Simulation summary

When cubic boron nitride (uniaxial strain ε = +1.2% along [111]) is calculated with DFT (PBEsol), the cell volume per atom is 5.9 Å³ per atom. Experiment gives unstrained BN (F-43m) a volume of 5.91 Å³/atom (diffraction).